Computed values

PW91 gives K₄AgCl₅ [Immm] a formation energy of -1.93 eV/atom. PBE predicts that Zr₃TiN₄ [Pm-3m] (remark: doubtful: it includes the strain energy of another functional's geometry) has a formation energy of -1.74 eV/atom. rSCAN predicts that WPtTe₄ [P2/m] (remark: doubtful: it includes the strain energy of another functional's geometry) has a formation energy of -0.05 eV/atom. PBE predicts that AuAgGa₂ [Fm-3m] has a formation energy of -0.03 eV/atom. PBEsol predicts that Cd₆SSe₄Te [P3m1] has a formation energy of -0.52 eV/atom. r2SCAN predicts that Mo₂Co₃Ni₃ [Pmmm] (remark: doubtful: it includes the strain energy of another functional's geometry) has a formation energy of 0.15 eV/atom. PBEsol gives SnSiO₄ [P321] a formation energy of -2.02 eV/atom. PBE gives tetragonal SrSnO3 [I4/mcm] a formation energy of -2.15 eV/atom. MACE-MPA-0 (machine-learned potential) gives GaAlSb₂ [R3m] a formation energy of -0.17 eV/atom. PBEsol predicts that SnSi₄C₂Ge₃ [Cm] has a formation energy of 0.20 eV/atom. LDA predicts that W₂SeO₉ [P4/mmm] (remark: doubtful: it includes the strain energy of another functional's geometry) has a formation energy of -1.73 eV/atom. PET-MAD-S 1.6 (machine-learned potential) gives copper aluminum ditelluride [R-3m] a formation energy of -0.20 eV/atom. PBE gives PtNi₇Si₈ [Cm] a formation energy of -0.52 eV/atom. PBE predicts that SnSi₆C₇ [R3m] has a formation energy of -0.03 eV/atom. PBE predicts that GeTi2O6 [C222] has a formation energy of -2.56 eV/atom. PBE predicts that PdAu₂In₃ [R3m] has a formation energy of -0.21 eV/atom. PBEsol gives Cs₂CuBiCl₆ [P4/mmm] a formation energy of -1.29 eV/atom. PBEsol gives InGaAl₂Sb₄ [P3m1] (P3m1 configuration, 10% heteroatomic pairs) a formation energy of -0.08 eV/atom. r²SCAN+D3(BJ)-ATM predicts that ScIn2AlN4 [Fmmm] has a formation energy of -0.79 eV/atom. As measured, YCu (Pm-3m) has a formation enthalpy of -39 kJ/mol. PBEsol gives FeB-type YCu [Pnma] a formation energy of -0.24 eV/atom. LDA gives Fe₂Ni₄GeSi [P4/mmm] a formation energy of -0.28 eV/atom. vdW-DF-cx predicts that CoAgNi [P3m1] (remark: doubtful) has a formation energy of 0.30 eV/atom. PW91 gives Li₂Co₃NbO₈ [R-3m] (remark: doubtful: it includes the strain energy of another functional's geometry) a formation energy of -1.73 eV/atom. PBE gives ZrWSe₄ [Pc] a formation energy of -0.55 eV/atom.